First-principles data

crystal & space group & system & functional & remark & result & experimental value \\
\hline
NbSi & Cmcm & - & DFT (r2SCAN) & - & spin polarisation of the current, negative for the minority spin 0.00 %; lowest plasma frequency of any direction 4.70 eV; highest plasma frequency of any direction 6.71 eV; resistivity times mean free path 10.1 10⁻¹⁶ Ω m²; resistivity times mean free path, along the best axis 6.5 10⁻¹⁶ Ω m²; resistivity times mean free path, along the worst axis 14.1 10⁻¹⁶ Ω m² & - \\
LiNbO3-type magnesium titanate & - & - & hybrid DFT (HSE06) & - & computed least direct gap 5.31 eV & MgTiO3 (R-3): band gap 3.7 eV (298 K) \\
Zn2MnTa2O8 & C2/c & - & HSE06, on the structure from r2SCAN+U & - & electronic permittivity 4.19 & - \\
Cu3Au-type MnZn3 & - & - & phonons alone in PBEsol, with the spins held in order, at 300 K & - & phonon-limited mean free path of electrons at 300 K 11.4 nm; phonon-limited resistivity at 300 K 15.93 μΩ cm & - \\
CuMg2InSe4 & Cm & (010) facet & DFT (r2SCAN) & - & surface energy 0.5 J/m2 & - \\
CdInPSe & Pmn2_1 & - & r2SCAN+rVV10 & - & shear modulus 22 GPa; Young's modulus 60 GPa & - \\
Ca2AgGaTe4 & I-42m & bands: hse06, direction: fastest, kelvin: 300, field: 20, length: 50, mass: 0.35 & ensemble Monte Carlo (on r2SCAN's valleys corrected by HSE06, with an input set by hand) & with an input chosen by hand, with the atoms held under strain & maximum drift velocity of electrons 0.60 10⁷ cm/s; field at which electrons reach 90% of their maximum velocity 49 kV/cm; fall of the electrons' velocity between the field of its maximum and twice that field 15 %; drift velocity of electrons at 20 kV/cm 0.26 10⁷ cm/s; mean energy of electrons at 20 kV/cm 0.047 eV; mean velocity of electrons over their first 50 nm at 20 kV/cm 0.24 10⁷ cm/s & - \\
ilmenite-type calcium metaplumbate & - & - & hybrid DFT (HSE06) & - & highest vibration at Γ, without the longitudinal shift, in HSE06 572 cm⁻¹; scattering efficiency of the strongest Raman line above 50 cm⁻¹ in HSE06 544.3 10⁻⁹ per cm and steradian; scattering efficiency of all the Raman lines above 50 cm⁻¹, longitudinal ones aside, in HSE06 938.9 10⁻⁹ per cm and steradian; share of the strongest Raman line in the spectrum's area, in HSE06 58 %; frequency of the strongest Raman line in HSE06 572 cm⁻¹ & - \\
Ba2V2Te2O11 & P21/m & - & r2SCAN+U & - & bulk modulus 46 GPa & - \\
Cd2Sn2AsP3 & C2 & - & DFT (r2SCAN) & - & bulk modulus 62 GPa & - \\
Ga4Te3 & Pnnm & - & r2SCAN+rVV10 & - & shear modulus 26 GPa; Young's modulus 62 GPa & - \\
aluminum fluoride & Pm-3m & - & DFT (r2SCAN) & - & volume 12 Å³/atom & AlF3 (R-3c): volume 10.90 Å³/atom (diffraction) \\
Ti3Zn2Al2 & Cmmm & (170) facet & DFT (r2SCAN) & - & surface energy 1.7 J/m2 & - \\
RbBa2Bi2O7 & I4mm & - & DFT (r2SCAN) & - & spin polarisation of the current, negative for the minority spin 0.00 %; lowest plasma frequency of any direction 0.18 eV; highest plasma frequency of any direction 3.08 eV; resistivity times mean free path 60.2 10⁻¹⁶ Ω m²; resistivity times mean free path, along the best axis 40.5 10⁻¹⁶ Ω m²; root-mean-square Fermi velocity 5.99 10⁵ m/s & - \\
BiSb3Te6 & R3m & - & HSE06+D3 & - & computed least direct gap 0.27 eV; density 7.22 g/cm³; energy above competing phases 1 meV/atom & BiSb3Te6 (alloy, R-3m): band gap 0.17 eV (FTIR absorption edge) \\
V2Ru2Ge & I4/mmm & - & DFT (r2SCAN) & - & density 9.39 g/cm³; energy above competing phases 66 meV/atom; cohesive energy 5.52 eV/atom; states at Fermi level 0.53 per eV per atom & - \\